First-principles data

With DFT-r2SCAN, we obtain for half-Heusler HfPtGe (F-43m) (uniaxially strained by +2.4% along [001]) an atomic volume of 19.4 Å³ per atom.

With PET-MAD-S 1.6 (machine-learned potential), we obtain for MgBeCd4Se2Te4 (C2) (uniaxially strained by +1% along [010]) an atomic volume of 30.3 Å³ per atom.

With LAK, we obtain for the calcium iridium cobalt silicide CaIrCoSi2 (I-4m2) an atomic volume of 16.0 Å³ per atom.

Calculations on Ti2TaSn (Cmcm) with HSE03 yield an atomic volume of 17.8 Å³ per atom.

With r2SCAN+D3(BJ), we obtain for Hf2Sn3S10 (P-3m1) an atomic volume of 22.7 Å³ per atom.

Calculations on Mg5Se2Te3 (I-4m2) (+0.8% uniaxial strain along [001]) with SevenNet-0 (machine-learned potential) yield an atomic volume of 31.3 Å³ per atom.

Calculations on AgGaSTe (I2_12_12_1) with DFT-PBEsol yield an atomic volume of 25.0 Å³ per atom.

With MACE-MPA-0 (machine-learned potential), we obtain for the vanadium platinum oxide VPtO4 (I4_1md) (remark: not the ground state) an atomic volume of 10.8 Å³ per atom.

Calculations on the Ag-Mg compound Ag5Mg (R32) with DFT-PBEsol yield an atomic volume of 16.9 Å³ per atom.

Calculations on YHBrI (P6_3mc) (under 3 GPa pressure) with SCAN+rVV10 yield an atomic volume of 22.4 Å³ per atom.

With MN15, we obtain for Rb2Mg2AsBi (P4mm) an atomic volume of 32.4 Å³ per atom.

Calculations on Na2Al2Po3Te (Fmm2) with vdW-DF-C09 yield an atomic volume of 30.0 Å³ per atom.

Experimentally, LiCa4B3N6 (Im-3m) has a volume of 12.86 Å³/atom (diffraction). With DFT-PBEsol, we obtain for LiCa4B3N6 (Im-3m) an atomic volume of 12.5 Å³ per atom.

Calculations on the rubidium gold fluoride Rb2AuF (Cmcm) with PET-MAD-S 1.6 (machine-learned potential) yield an atomic volume of 29.9 Å³ per atom.

With DFT (LDA), we obtain for the Ti-Rh compound TiRh5 (Cmmm) an atomic volume of 13.4 Å³ per atom.

Calculations on HfTiCN (I4_1md) with DFT-HSE06 yield an atomic volume of 10.9 Å³ per atom.